Simulation summary

formula  symmetry  case  theory  remark  result  lab value
Rb2PbTe2  Ibam  +1.5% biaxial strain in the (001) plane  PET-OMat-S (machine-learned potential)  -  energy relative to the unstrained cell 1.606 meV/atom; mean in-plane stress, positive in tension 0.343 GPa  -
HfAg<sub>3</sub>  Pm-3m, cubic  -  DFT-PBEsol  -  formation energy 0.19 eV per atom  -
CsRuO₃  No. 166  -  DFT-r2SCAN  doubtful  lattice constant c 20.13 Å  -
Sc<sub>8</sub>AsPBi<sub>6</sub>  Immm, orthorhombic  (100) plane strained biaxially by -0.5%  DFT-PBEsol  -  density of states within about 0.4 eV of the Fermi level 0.282 states/eV per atom; energy relative to the unstrained cell 0.518 meV/atom; mean in-plane stress, positive in tension -0.659 GPa  -
Fe<sub>2</sub>Co<sub>2</sub>Al  R-3m, rhombohedral  -  DFT-PBEsol  -  volume 11.1 Å³ per atom  -
FrAg2CuTe2  C2/m  -  DD-RSH-CAM  -  theoretical smallest direct gap 3.745 eV  -
Ni<sub>12</sub>In<sub>2</sub>AlGa  I4/mmm, tetragonal  (001) plane strained biaxially by -2.4%, remaining dimensions unchanged  DFT-PBEsol  -  mean distance to the nearest neighbour 2.457 Å; shortest distance from Ga to its first shell of neighbours 2.444 Å; longest distance from Ga to its first shell of neighbours 2.499 Å  -
LiAgScAlSe<sub>4</sub>  Ama2, orthorhombic  -  DFT-PBEsol  -  electron effective mass 0.31 electron masses  -
RbSnTe<sub>2</sub>  I4/mcm, tetragonal  in the KSnTe<sub>2</sub> lattice  DFT-HSE06  -  density of states within about 0.2 eV of the Fermi level 0.244 states/eV per atom  -
Au<sub>8</sub>Zn<sub>2</sub>Ga  C2/m, monoclinic  -  HISS  -  theoretical band gap 0.00 eV  -
C<sub>12</sub>H<sub>16</sub>Cl<sub>2</sub>CuN<sub>4</sub>O<sub>8</sub>  P-1, triclinic  -  SCAN+rVV10  -  volume 9.2 Å³ per atom  volume = 9.97 Å³/atom (293 K, diffraction)
C<sub>2</sub>Cl<sub>4</sub>N<sub>3</sub>P  Cmcm, orthorhombic  (001) plane strained biaxially by +1%, remaining dimensions unchanged  HSE06+D3  doubtful  electron effective mass 4.88 electron masses  -
Ga<sub>2</sub>Al<sub>4</sub>P<sub>3</sub>Sb<sub>3</sub>  P-4m2, tetragonal  (001) plane strained biaxially by -2.4%  DFT-PBEsol  -  hole mass (harmonic mean over directions) 0.186 m_e; energy relative to the unstrained cell 9.661 meV/atom; mean in-plane stress, positive in tension -2.682 GPa  -
TiCoPtCu  Pmmm, orthorhombic  external pressure of 6 GPa  DFT-HSE06  -  theoretical band gap 0.00 eV  -
Hf<sub>4</sub>MgGaN<sub>2</sub>  P-6m2, hexagonal  -  mBEEF  -  volume 15.9 Å³ per atom  -
cesium cyanide  Pmmn, orthorhombic  -  DFT-HSE06  -  volume 31.9 Å³ per atom  -
Ba<sub>2</sub>ZnO<sub>3</sub>  P-3m1, trigonal  -  rigid-ion Morse (force field)  doubtful: it relaxed to a cell whose proportions differ from the given one's by over 8%; without LO-TO splitting  highest zone-center phonon 521 cm⁻¹  -
PbCl<sub>2</sub>F  I4/mmm, tetragonal  -  DFT-HSE06  -  theoretical smallest direct gap 2.402 eV  -
In<sub>3</sub>Au<sub>2</sub>P<sub>5</sub>  P4/mmm, tetragonal  in the In<sub>3</sub>Ga<sub>2</sub>P<sub>5</sub> lattice  DFT-HSE06  -  theoretical band gap 0.00 eV  -
NbMo<sub>8</sub>  I4/mmm, tetragonal  (001) plane strained biaxially by -0.5%  DFT-r2SCAN  -  lattice constant a 9.450 Å; lattice constant c 3.177 Å; density 10.07 g/cm³; mean distance to the nearest neighbour 2.711 Å; shortest distance from Mo to its first shell of neighbours 2.688 Å; longest distance from Mo to its first shell of neighbours 2.760 Å  -
K<sub>3</sub>O<sub>4</sub>F  I4/mmm, tetragonal  -  DFT-PBEsol  -  theoretical band gap 0.00 eV  -
CuCa<sub>2</sub>GaTe<sub>4</sub>  I-42m, tetragonal  -  DFT-PBEsol  -  hole mass (harmonic mean over directions) 0.998 m_e  -
L10 VRh  -  +2% axial strain along [100] at fixed cross-section  DFT (LDA)  -  density of states within about 0.2 eV of the Fermi level 1.092 states/eV per atom; mean Fermi velocity 4.395 10⁵ m/s; energy relative to the unstrained cell 7.306 meV/atom; uniaxial stress, positive in tension 8.660 GPa  -
Ti<sub>2</sub>GaC  R3m, rhombohedral  -  DFT-PBEsol  -  density of states within about 0.2 eV of the Fermi level 0.322 states/eV per atom; mean Fermi velocity 4.468 10⁵ m/s; shear modulus (Hill average) 111.3 GPa; Young's modulus (Hill average) 267.3 GPa; elastic constant C11 318.9 GPa; elastic constant C12 75.99 GPa  -